crystal & space group & case & theory & remark & theoretical band gap [eV] & lab value \\
\hline
IrCo6Ti5 & Cmmm & - & r2SCAN+rVV10 & - & 0.00 & - \\
ordered WS$_{0.5}$SeTe$_{0.5}$ & P3m1 & (0001) plane strained biaxially by +0.8% & GW (G0W0 from r2SCAN) & - & 1.00 & - \\
ordered MnSe$_{0.5}$Te$_{0.5}$ & P3m1 & - & HSE06 & not the ground state & 1.26 & MnSe0.5Te0.5 (alloy, P63mc): band gap 2.7 eV (film, UV-visible optical transmission) \\
magnesium tungsten nitride Mg$_3$WN$_4$ & C2/m & (001) plane strained biaxially by -0.5% & mBJ & - & 2.76 & - \\
ordered In$_{0.75}$Ga$_{0.25}$Se$_{0.75}$S$_{0.25}$ & Cm & (100) plane strained biaxially by -1% & HSE06+D3 & - & 1.69 & - \\
IrIn2 & Fddd & +3% biaxial strain in the (001) plane & r2SCAN+SOC & - & 0.00 & - \\
P & R$\bar{3}$m & at p = 6 GPa & r2SCAN+D3(BJ) & - & 0.41 & P (black phosphorus (orthorhombic layered), Cmce) at ambient pressure: band gap 0.29 eV (2 K, photoluminescence) \\
C20H14S2 & P21/c & - & DD-RSH-CAM & - & 2.75 & - \\
Y$_2$Co$_2$CIn$_2$ & C2/m & - & PBEsol+DMFT & - & 0.00 & - \\
SiSeS & P$\bar{4}$m2 & constrained to the GeSeS lattice & HSE06+D3(BJ) & - & 1.42 & - \\
Mo-Pt compound MoPt & Pmma & (001) plane strained biaxially by -1.5% & HSEsol & - & 0.00 & - \\
tin zirconium oxide SnZrO$_3$ & P4mm & uniaxial [110] strain of +1% & rSCAN & - & 1.57 & - \\
Ba$_3$SiS$_4$O & R3m & at p = 0.5 GPa & HSE06 & - & 3.90 & - \\
Zr$_3$S$_4$Se$_2$ & - & 2D sheet & PBEsol & - & 0.59 & - \\
C2H6Cd & P21/c & +2.25% shear strain between [010] and [100] & sX-LDA & - & 4.04 & - \\
gold germanide Au$_7$Ge & Fm$\bar{3}$m & - & PBEsol & - & 0.00 & - \\